{"formula": "Pr2Te4O11", "sg": "C2/c", "case": "on the r2SCAN structure", "xc": "mBJ", "remark": "4f levels left out", "calculated band gap [eV]": 4.39}
{"formula": "wurtzite CdS", "sg": "P63mc", "xc": "HSE06+D3", "remark": "without LO-TO splitting", "highest zone-center phonon [cm⁻¹]": 312, "observed": "CdS (F-43m): highest zone-centre phonon 246 cm⁻¹ (film, 4.1 nm, 100 K, in situ resonant Raman)"}
{"formula": "Ni2TmB2C", "sg": "I4/mmm, No. 139", "xc": "r2SCAN0", "lattice constant a [Å]": 3.480, "lattice constant c [Å]": 10.189, "observed": "a = 3.494, c = 10.613 Å (298 K)"}
{"formula": "D03 Fe3Si", "xc": "vdW-DF-cx", "formation energy [eV per atom]": -0.35, "observed": "formation enthalpy -93.8 kJ/mol (298 K)"}
{"formula": "antifluorite Na2O", "xc": "rVV10", "calculated band gap [eV]": 1.85}
{"formula": "marcasite-type OsSb2", "xc": "vdW-DF-cx", "volume [Å³ per atom]": 21.4, "observed": "volume 21.26 Å³/atom (diffraction)"}
{"formula": "tetragonal WSrO4", "xc": "HSE06+D3", "formation energy [eV per atom]": -2.69, "observed": "formation enthalpy -398.3 kcal/mol (298 K)"}
{"formula": "karrooite (Ti2MgO5)", "xc": "r2SCAN+D3", "isotropic shear modulus [GPa]": 79.9, "isotropic Young's modulus [GPa]": 209, "isotropic Poisson's ratio": 0.308, "elastic constant C11 [GPa]": 339, "elastic constant C12 [GPa]": 162, "elastic constant C13 [GPa]": 114, "observed": "Young's modulus 250 GPa (298 K)"}
{"formula": "vulcanite CuTe", "xc": "DFT-PBEsol", "longitudinal speed of sound [km/s]": 2.61, "transverse speed of sound [km/s]": 1.51, "Debye temperature [K]": 172}
{"formula": "Sn2P2Se6", "sg": "P2_1/c, No. 14", "xc": "r2SCAN+D3", "formation energy [eV per atom]": -0.29}
{"formula": "ulexite (NaCaB5O6(OH)6·5H2O)", "xc": "DFT-r2SCAN", "elastic constant C44 [GPa]": 18.3, "elastic constant C66 [GPa]": 13.5}
{"formula": "Cs5P5Se12", "sg": "P-4, No. 81", "xc": "r2SCANh", "volume [Å³ per atom]": 34.8, "observed": "volume 33.46 Å³/atom (292 K, diffraction)"}
{"formula": "barium hexaferrite (Fe12BaO19)", "xc": "PBE+D3", "remark": "D3 may have made this false", "formation energy [eV per atom]": -1.42}
{"formula": "InBiBa2S5", "sg": "Cmc2_1, No. 36", "xc": "HSEsol", "formation energy [eV per atom]": -1.42}
{"formula": "chalcopyrite ZnSiP2", "sg": "I-42d", "xc": "RPBE", "lattice constant a [Å]": 5.468, "lattice constant c [Å]": 10.611, "observed": "a = 5.4, c = 10.441 Å (chalcopyrite, 298 K)"}
{"formula": "Mn2BaAs2", "sg": "I4/mmm, No. 139", "xc": "DFT (LDA)", "volume [Å³ per atom]": 18.8}
{"formula": "wolframite WNiO4", "xc": "r2SCAN+U", "remark": "the highest of several in any direction; with HSE06's ε∞", "LO phonon at Γ [cm⁻¹]": 902}
{"formula": "Na2SO3", "sg": "P-3, No. 147", "xc": "DFT-r2SCAN", "volume [Å³ per atom]": 12.9, "observed": "volume 13.10 Å³/atom (diffraction)"}
{"formula": "Be", "sg": "P6_3/mmc, No. 194", "xc": "MS2", "lattice constant a [Å]": 2.260, "lattice constant c [Å]": 3.547, "observed": "a = 2.286, c = 3.583 Å (hcp, 291 K)"}
{"formula": "Zr2SnC MAX phase", "sg": "P63/mmc", "xc": "DFT-PBEsol", "formation energy [eV per atom]": -0.88}
{"formula": "fluorite-type SrCl2", "xc": "rVV10", "remark": "without LO-TO splitting", "highest zone-center phonon [cm⁻¹]": 186}
{"formula": "In4Se3", "sg": "Pnnm, No. 58", "xc": "r2SCAN+D4", "lattice constant a [Å]": 12.415, "lattice constant b [Å]": 15.744, "lattice constant c [Å]": 4.091, "observed": "a = 15.297, b = 12.308, c = 4.081 Å (orthorhombic layered, X-ray diffraction, on the paper's own axes)"}
{"formula": "AlB2-type UB2", "xc": "DFT-HSE06", "remark": "in its own antiferromagnetic order", "magnetic moment [μB per atom]": 0.00}
{"formula": "SrLiBO3", "sg": "P2_1/c, No. 14", "case": "r²SCAN-relaxed geometry", "xc": "HISS", "calculated least direct gap [eV]": 7.43}
{"formula": "RbCu2VS4", "sg": "Ama2", "xc": "optB88-vdW", "lattice constant a [Å]": 7.366, "lattice constant b [Å]": 18.172, "lattice constant c [Å]": 5.418, "observed": "a = 7.382, b = 18.187, c = 5.413 Å (293 K, diffraction, on the paper's own axes)"}
{"formula": "Sn3Ce", "sg": "Pm-3m, No. 221", "xc": "DFT-r2SCAN", "lattice constant a [Å]": 4.724, "observed": "a = 4.722 Å (ordered Cu3Au type)"}
{"formula": "CaCl2-type CaBr2", "sg": "Pnnm, No. 58", "xc": "revPBE+D3", "lattice constant a [Å]": 6.447, "lattice constant b [Å]": 6.888, "lattice constant c [Å]": 4.295, "observed": "a = 6.584, b = 6.871, c = 4.342 Å (diffraction, on the paper's own axes)"}
{"formula": "hexagonal Laves phase Fe2Ta", "xc": "DFT-HSE06", "spin moment of Ta [μB]": 0.54, "spin moment of Fe [μB]": 3.04}
{"formula": "mixed-valence perovskite AuCsBr3", "xc": "rev-vdW-DF2", "lattice constant a [Å]": 7.718, "lattice constant c [Å]": 11.335, "observed": "a = 7.787 Å (tetragonal distorted perovskite, single crystal, 298 K, single-crystal X-ray diffraction)"}
{"formula": "Pd2TiIn", "sg": "Fm-3m", "xc": "optB86b-vdW", "magnetic moment [μB per atom]": 0.00}
{"formula": "chalcopyrite CdGeP2", "xc": "revPBE+D3", "calculated band gap [eV]": 1.05, "observed": "band gap 1.8 eV"}
{"formula": "wurtzite ZnO", "sg": "P63mc", "xc": "optB86b-vdW", "elastic constant C33 [GPa]": 209, "elastic constant C44 [GPa]": 35.1, "elastic constant C66 [GPa]": 38.4, "observed": "C33 210.9 GPa (zincite, single crystal, 298 K), C44 42.5 GPa (hexagonal (6mm), single crystal), C66 40 GPa (single crystal, Brillouin scattering)"}